Computed values

According to AM05, CuAl2-type chromium diantimonide (No. 140) (moments aligned ferromagnetically) has a calculated band-gap energy of 0.0 eV. In the lab, CrSb2 (orthorhombic marcasite, Pnnm) shows a band gap of 0.14 eV (electrical resistivity).
According to r2SCANh, ordered In0.5Ga0.5Te (No. 187) ((0001) plane strained biaxially by +1.6%, remaining dimensions unchanged) has a calculated band-gap energy of 0.8 eV.
According to PBE, a sheet of ZrSnSe4 (-1.5% biaxial strain in its plane) has a calculated band-gap energy of 0.0 eV.
At the HSE06 level, ordered W0.75Mo0.25Se2 (No. 25) shows a calculated band-gap energy of 1.3 eV.
According to HSE03, a sheet of PbO has a calculated band-gap energy of 3.2 eV.
At the HSE06+D3(BJ) level, hexagonal gadolinia (No. 164) shows a calculated band-gap energy of 5.5 eV. Experiment gives Gd2O3 (Ia-3) a band gap of 5.2 eV.
According to PBEsol, HfSnO4 (P2/c) has a calculated band-gap energy of 3.1 eV.
According to r²SCAN, AlGaAsP (No. 25) (-1.2% biaxial strain parallel to (010)) has a calculated band-gap energy of 1.6 eV.
According to PBE, ZrSi2O6 (C222) (+3% biaxial strain in the (010) plane) has a calculated band-gap energy of 4.9 eV.
At the HSE06 level, ScGaN2 (R-3m) (+0.5% biaxial strain in the (0001) plane) shows a calculated band-gap energy of 2.7 eV.
At the GW (G0W0 from PBE) level, RbBr (Pm-3m) (+2% biaxial strain in the (001) plane) shows a calculated band-gap energy of 6.7 eV. In experiments on unstrained RbBr (rocksalt, Fm-3m), the band gap is 7.4 eV.
According to vdW-DF, Nb3S4 (No. 176) has a calculated band-gap energy of 0.0 eV. In the lab, it shows a band gap of 0 eV (a metal, no gap).